At the rSCAN level, CuAu-ordered CuInS2 (P-4m2) shows a theoretical min. direct gap of 0.311 eV. Experimentally, CuInS2 (I-42d) has a band gap of 1.5 eV (optical absorption and thermoreflectance).
According to CHGNet 0.3.0 (machine-learned potential), CoSn2 (I4/mcm) (-3% uniaxial strain along [110]) has a softest optical mode frequency at q = 0 (negative if unstable) of 42.34 cm⁻¹.
According to DFT-LDA, Cd2Sn2As2BiSb (C2) (remark: without LO-TO splitting) has a highest optical phonon frequency at Γ of 206 cm⁻¹.
According to PET-MAD-S 1.6 (machine-learned potential), In4GaP5 (R3m) has an elastic modulus C44 of 28.84 GPa, a polycrystalline Poisson's ratio ν (Hill average) of 0.288, an empirical-model Hv of 4.967 GPa, a longitudinal wave speed c_L in a polycrystal of 4.894 km/s, an isotropic aggregate V_S of 2.671 km/s and a Debye temperature derived from elastic moduli of 304.8 K.
At the DFT-LDA level, Hf3Sb (Pm-3m) shows an atomic volume of 20.2 Å3/atom.
At the HSEsol level, NbRu (Pmmn) shows an electronic DOS in a window of about ±0.4 eV centered on the Fermi energy of 0.937 states/eV per atom.
At the GGA-PBEsol level, MgMnC2O6 (R-3) (under biaxial strain of -1% in the (10-10) plane) shows an atomic volume of 9.6 Å3/atom.
At the r²SCAN level, CuInAl3GaS8 (R3m) shows an enthalpy of formation of -1.01 eV per atom.
According to HSE, Na3AsS4 (Pmn21) (remark: doubtful) has a hole effective mass (harmonic mean over directions) of 2.567 m_0.
At the DFT-LDA level, BiSeBr (P63mc) (under biaxial strain of +2.25% in the (0001) plane) shows a strain energy of 5.607 meV/atom and a direction-averaged in-plane stress σ_ip (positive for tension) of 1.348 GPa.
At the SevenNet-0 (machine-learned potential) level, Ag3NbSe2Te2 (Cmm2) (remark: without LO-TO splitting) shows a highest optical phonon frequency at Γ of 275 cm⁻¹.
According to HSE, Mg2W3O8 (P63mc) (remark: doubtful: the cells may differ in a second way, such as a distortion that only some of them made, so their differences needn't come from the stated change) has a theoretical electronic band gap of 2.09 eV.